Simulation summary

compound; space group; case; functional; calculated minimum vertical band gap [eV]; experiment
HZO (HfZrO4); P-4m2, no. 115; (001) plane strained biaxially by +0.8%; GW (G₀W₀@LDA); 6.079; -
trigonal Te; P3121; +1% uniaxial strain along [1-100]; HSE06; 0.399; unstrained Te (P3221): band gap 0.33 eV